Calculated properties

At the DFT (LDA) level, the (110) face of Cu1 Ni1 Ti1 (No. 107) (film thickness 6.5 Å) shows a work function of 4.77 eV.

At the optB88-vdW level, phosphorus substituting for selenium (site 1 of 3) in Pt1 S1 Se3 Sn1 (No. 156) (sublattice concentration 1/12) (remark: doubtful: it includes the strain energy of another functional's geometry) shows a substitution energy of 0.52 eV.

According to DFT-PBEsol, Al2 Ga4 N5 P1 (No. 5) (remark: doubtful) has a hole mass (harmonic mean over directions) of 0.390 m_e.

Measurements on CeTe (Fm-3m) find an ordered moment of 0.3 μB (for Ce). At the DFT-PBEsol level, cerium monotelluride (No. 221) shows a density of states within about 0.2 eV of the Fermi level of 3.836 states/eV per atom, a mean Fermi velocity of 1.046 10⁵ m/s, a spin polarisation near the Fermi level of 77.96 % and a largest spin moment on one atom of 0.907 μB.

Measurements on SnO2 (P42/mnm) find a volume of 11.92 Å³/atom (diffraction). According to revTPSS, anatase-type SnO2 (I41/amd) has a volume of 13.9 Å³/atom.

At the DFT-PBEsol level, AsTe (P63/mmc) shows a density of states within about 0.4 eV of the Fermi level of 0.526 states/eV per atom.

According to PET-MAD-S 1.6+D3(BJ) (machine-learned potential), Td-tantalum iridium telluride has a volume of 26.4 Å³/atom.

According to DFT-PBE, the (10-10) face of vanadium aluminum carbide MAX phase (No. 194) (film thickness 12.6 Å) has a surface energy of 3.02 J/m2.

According to DFT-PBEsol, Bi2 Ga3 P1 (No. 44) has a volume of 27.3 Å³/atom.

At the DFT-PBE level, the (111) surface of Pd (Fm-3m) (9.0 Å film) shows a density of states within about 0.2 eV of the Fermi level of 2.192 states/eV per atom.

At the revPBE level, MgS (P63mc) shows a computed widest gap near the Fermi level of 3.645 eV and a computed gap between filled and empty levels of 3.645 eV.

According to DFT-PBE, Sr2HfO4 (Pbam) has a lattice constant a of 6.076 Å, a lattice constant b of 10.35 Å, a lattice constant c of 3.376 Å, a density of 6.535 g/cm³, a mean distance to the nearest neighbour of 2.225 Å and a shortest distance between two atoms of 2.074 Å.

According to DFT (LDA), Ta3CN2 (R32) has a density of states within about 0.4 eV of the Fermi level of 0.429 states/eV per atom.

At the hybrid DFT (HSE06) level, the (11-20) face of Al1 Ga3 In1 P5 (No. 160) (film thickness 3.9 Å) shows an ionization energy of 6.14 eV.

At the SevenNet-l3i5 (machine-learned potential) level, carbon substituting for nitrogen (site 2 of 4) in alpha-silicon nitride (No. 159) (sublattice concentration 1/16) shows a substitution energy of 3.45 eV.

At the DFT-PBEsol level, the (100) face of Ce1 Ge2 Mn2 (No. 139) (film thickness 7.9 Å) (remark: doubtful) shows a density of states within about 0.2 eV of the Fermi level of 1.346 states/eV per atom, a spin polarisation near the Fermi level of -48.02 % and a largest spin moment on one atom of 2.643 μB.